Within r²SCAN, Sc$_3$S in Cmcm is found to have a volume per atom of 20.1 Å³ per atom. Within r²SCAN, PdCoO$_3$ in R$\bar{3}$ is found to have a volume per atom of 9.9 Å³ per atom. Within GGA-PBEsol, Ti7Pb in I4/mmm is found to have a volume per atom of 17.4 Å³ per atom. Within r²SCAN, PtGe$_2$ in Pnnm is found to have a volume per atom of 17.7 Å³ per atom. Measurements on it find a volume of 17.39 Å³/atom (diffraction). Within MACE-MPA-0 (machine-learned potential), RuTiZrPb$_3$O$_9$ in Amm2 ((100)-plane biaxial strain: +2.4%) is found to have a volume per atom of 14.0 Å³ per atom. Al$_4$Ga$_2$Sb$_5$P in P3m1 was studied in r²SCAN, where its volume per atom equals 27.7 Å³ per atom. FeCr$_3$Hf$_2$ in R$\bar{3}$m was studied in r²SCAN, where its volume per atom equals 14.4 Å³ per atom. rock-salt NaF in Fm-3m (+1.6% biaxial strain in the (001) plane) was studied in GGA-PBEsol, where its volume per atom equals 12.7 Å³ per atom. As measured, unstrained NaF (Fm-3m) has a volume of 12.44 Å³/atom (303 K, diffraction). BiSnCu in R$\bar{3}$m was studied in SevenNet-l3i5 (machine-learned potential), where its volume per atom equals 25.0 Å³ per atom. Within rev-vdW-DF2, Bi$_2$CuNaO$_2$S$_2$ in P$\bar{4}$m2 is found to have a volume per atom of 17.2 Å³ per atom. hexagonal WC in P$\bar{6}$m2 ((11$\bar{2}$0)-plane biaxial strain: -0.75%) was studied in r²SCAN+SOC, where its volume per atom equals 10.3 Å³ per atom. Experiment gives unstrained WC (P-6m2) a volume of 10.32 Å³/atom (diffraction). NbCsCl$_6$ in F$\bar{4}$3m was studied in SCAN, where its volume per atom equals 33.3 Å³ per atom. Mg$_3$Au$_2$Y$_3$ in P$\bar{6}$2m was studied in GGA-PBEsol, where its volume per atom equals 24.1 Å³ per atom. Within r²SCAN, AlIrLu in P$\bar{6}$2m ((0001)-plane biaxial strain: -2.4%) is found to have a volume per atom of 18.1 Å³ per atom. Within Stillinger-Weber (force field), ZnCdSSe in P6$_3$mc ((10$\bar{1}$0)-plane biaxial strain: -1%) is found to have a volume per atom of 23.5 Å³ per atom. GaLuSc$_6$O in F$\bar{4}$3m was studied in r²SCAN, where its volume per atom equals 20.9 Å³ per atom. AgCo$_2$RhSc$_4$ in R$\bar{3}$m was studied in r²SCAN (remark: doubtful: a missing or small moment may come from starting with too little spin, or none), where its volume per atom equals 16.6 Å³ per atom. Within GGA-PBEsol, Sn$_2$AlCo$_2$ in P$\bar{3}$m1 is found to have a volume per atom of 15.7 Å³ per atom. Within Tersoff (force field), Ge$_7$Si in P$\bar{4}$m2 (under uniaxial strain of +1% in the [100] direction) is found to have a volume per atom of 22.4 Å³ per atom. NiAgRh5 in R3m was studied in PET-OMat-S (machine-learned potential), where its volume per atom equals 14.1 Å³ per atom. Cr$_2$ScGe$_2$ in I4/mmm ((001)-plane biaxial strain: -1.5%) was studied in HSE, where its volume per atom equals 17.0 Å³ per atom. Within MEAM (force field), NbC in P63/mmc is found to have a volume per atom of 11.9 Å³ per atom. As measured, NbC (Fm-3m) has a volume of 11.16 Å³/atom (diffraction). Within PET-OMat-S (machine-learned potential), GdS$_2$ in P2$_1$/c is found to have a volume per atom of 20.8 Å³ per atom. Within MEAM (force field), MnFe$_2$ in C2/m (under uniaxial strain of +1.5% in the [010] direction) (remark: doubtful) is found to have a volume per atom of 12.0 Å³ per atom. Within GGA-PBEsol, Sn$_3$Co$_2$ in P$\bar{4}$c2 ((001)-plane biaxial strain: -1%) is found to have a volume per atom of 17.3 Å³ per atom. Within r²SCAN, YNbSe4 in I41/a (at 6 GPa) is found to have a volume per atom of 24.3 Å³ per atom. Within SevenNet-l3i5 (machine-learned potential), Bi2Sb4O8BrCl in I4/mmm is found to have a volume per atom of 17.0 Å³ per atom. Within r²SCAN+D3(BJ), S in P3$_2$21 is found to have a volume per atom of 23.8 Å³ per atom. When S (Fddd) is measured, the volume is 25.76 Å³/atom (298 K, diffraction). Within vdW-DF-C09, GaNaSbH in P6$_3$mc is found to have a volume per atom of 21.8 Å³ per atom. Within HSE, AlNi$_{12}$Si$_3$ in P4/mmm (under uniaxial strain of +4.5% in the [001] direction) is found to have a volume per atom of 10.7 Å³ per atom. Ni$_3$C in P6$_3$22 ((10$\bar{1}$0)-plane biaxial strain: +0.75%) was studied in PET-MAD-S 1.6 (machine-learned potential), where its volume per atom equals 9.6 Å³ per atom. Within rigid-ion Morse (force field), Fe$_3$CrLi$_4$O$_8$ in P2/m ((001)-plane biaxial strain: -0.8%) is found to have a volume per atom of 8.5 Å³ per atom.